Li2ZrMoO6 (R3); r²SCAN+U; average volume per atom 11 Å3/atom
magnesium manganese oxide Mg2Mn3O8 (No. 12); DFT (r2SCAN); average volume per atom 10 Å3/atom
hafnium titanium rhodium antimonide Hf2Ti3RhSb3 (No. 193); DFT-PBEsol; average volume per atom 19 Å3/atom
Hf2ZrB2C2 (No. 166); DFT (r2SCAN); average volume per atom 12 Å3/atom
copper manganese nitride CuMn3N4 (No. 139); DFT (r2SCAN); average volume per atom 9 Å3/atom
intermetallic Rb2Ba6Pd (No. 164); optB86b-vdW; average volume per atom 59 Å3/atom
barium scandium antimonide BaScSb2 (No. 14); optB86b-vdW; average volume per atom 33 Å3/atom
MgSiTe5 (I-4); r²SCAN+rVV10; average volume per atom 32 Å3/atom
lithium vanadium nitride LiVN2 (No. 122); DFT (r2SCAN); average volume per atom 11 Å3/atom
barium mercury zinc sulfide BaHg2Zn2S5 (No. 17); r²SCAN+rVV10; average volume per atom 23 Å3/atom
scandium aluminum germanide Sc3Al8Ge (No. 47); DFT (r2SCAN); average volume per atom 17 Å3/atom
lithium vanadium sulfide LiVS2 (No. 12); DFT (r2SCAN); average volume per atom 16 Å3/atom [experiment: LiVS2 (P-3m1): volume 15.19 Å³/atom (diffraction)]
osmium aluminum germanide Os4Al4Ge3 (No. 116); DFT (r2SCAN); average volume per atom 15 Å3/atom
bismuth scandium oxide BiScO3 (No. 33); DFT (r2SCAN); average volume per atom 13 Å3/atom [experiment: BiScO3 (C2): volume 13.73 Å³/atom (diffraction)]
Ag4SbAsS6 (No. 8); DFT (r2SCAN); average volume per atom 23 Å3/atom
intermetallic CsBaSr2 (No. 225); r²SCAN+rVV10; average volume per atom 67 Å3/atom
lithium platinum oxide LiPt3O6 (No. 65); DFT (r2SCAN); average volume per atom 11 Å3/atom
intermetallic Ra3ThHg4 (No. 123); DFT-PBEsol; average volume per atom 34 Å3/atom
rubidium thorium selenide Rb16Th8Se25 (No. 1); r²SCAN+rVV10; average volume per atom 34 Å3/atom
OsIrAl2 (Fm-3m); DFT (r2SCAN); average volume per atom 13 Å3/atom
cesium manganese oxide CsMnO2 (No. 122); r²SCAN+U; average volume per atom 19 Å3/atom
zinc platinum oxide ZnPt3O6 (No. 65); r²SCAN+U; average volume per atom 11 Å3/atom
InSb2Se4Cl (No. 12); r²SCAN+rVV10; average volume per atom 26 Å3/atom
vanadium silicide VSi2 (No. 70); DFT-PBEsol; average volume per atom 12 Å3/atom [experiment: VSi2 (P6422): volume 12.82 Å³/atom (diffraction)]
Bi2O3 (C2/c); r²SCAN+rVV10; average volume per atom 17 Å3/atom [experiment: Bi2O3 (P-421c): volume 16.91 Å³/atom (diffraction)]
tantalum cobalt silicide Ta11CoSi4 (No. 2); DFT (r2SCAN); average volume per atom 16 Å3/atom
strontium silver oxide Sr2AgO3 (No. 71); DFT (r2SCAN); average volume per atom 16 Å3/atom
Mn16Ge3SbTe8 (No. 65); DFT (r2SCAN); average volume per atom 25 Å3/atom
titanium cadmium carbide Ti5Cd2C3 (No. 166); DFT-PBEsol; average volume per atom 14 Å3/atom
cobalt manganese selenide CoMnSe2 (No. 115); DFT (r2SCAN); average volume per atom 23 Å3/atom
rubidium zinc chloride RbZnCl3 (No. 62); r²SCAN+rVV10; average volume per atom 24 Å3/atom
nickel sulfide NiS (No. 225); DFT (r2SCAN); average volume per atom 17 Å3/atom [experiment: NiS (R3m): volume 13.96 Å³/atom (diffraction)]